First-principles data

PBEsol predicts that Yb2AgAuIn4 (Amm2) (+3% uniaxial strain along [010], other dimensions held) has a ΔE vs. the undeformed cell of 6.781 meV atom⁻¹ and an applied uniaxial stress (σ > 0 for tension) of 3.165 GPa. HSE06 predicts that Ti3NbRu2 (P4/mmm) has an elastic modulus C33 of 273.9 GPa, an elastic modulus C44 of 95.89 GPa, a Poisson's ratio (Hill) of 0.295, a longitudinal sound speed in the polycrystalline material of 6.359 km/s, an aggregate shear-wave velocity VS of 3.429 km/s and a ΘD (elastic) of 458.8 K. r2SCAN+SOC gives Hf2VC2N (Imm2) a ΔHf of -1.13 eV per atom. PBEsol gives Ti3Ru2Tl3 (P-62m) a mean atomic volume of 17.7 Å³ per atom. HSE06 predicts that NpAl3 (Pm-3m) (+3% uniaxial strain along [110]) (remark: not the ground state; doubtful; without LO-TO splitting) has a highest Γ-point phonon frequency of 264 cm^-1. r2SCAN predicts that V8Ta (I4/mmm) (+0.75% biaxial strain in the (001) plane) has a lattice parameter a of 9.161 Å, a lattice parameter c of 2.999 Å, a ρ_calc of 7.765 g/cm^3, a mean nearest-neighbor separation of 2.537 Å, a smallest first-neighbour distance of tantalum of 2.716 Å and a longest Ta–neighbour distance in the first coordination sphere of 3.103 Å. PBEsol predicts that La2MoO6 (I-42m) has a median energy of optical transitions of 7.608 eV. Measurements on V3O5 (C2/c) at ambient pressure find a volume of 10.17 Å³/atom (diffraction). r2SCAN gives oxyvanite (V3O5) (at 7.5 GPa) a mean atomic volume of 9.8 Å³ per atom. PBEsol predicts that Sr4TeSe3 (I4/mmm) has a CBM effective mass of 0.36 m₀. r2SCAN+rVV10 gives W2Se3Te (P-6m2) (remark: doubtful) a CBM effective mass of 0.46 m₀. PBEsol predicts that Cu2ZnGeSe4 (Ama2) has a ΔHf of -0.34 eV per atom. PBEsol gives Rh7Pt (Fmm2) a ΔHf of 0.04 eV per atom. PBEsol gives In4NSb3 (I222) a longest Sb–neighbour distance in the first coordination sphere of 3.333 Å. LDA gives Nb3TiO8 (Pmmm) a calculated band gap of 0.00 eV. optB88-vdW predicts that HgInTeI (P3m1) (-1.6% biaxial strain in the (0001) plane) has a mean atomic volume of 36.7 Å³ per atom. r2SCAN predicts that Pd9Ni2Se (P4/mmm) (on the lattice of Pd9Ni2Te) has a near-Fermi-level density of states (DOS, window half-width ≈ 0.4 eV) of 1.203 states/eV per atom, a degree of spin polarisation around EF of -43.55 % and a largest local spin magnetic moment μ_spin of 1.004 μB.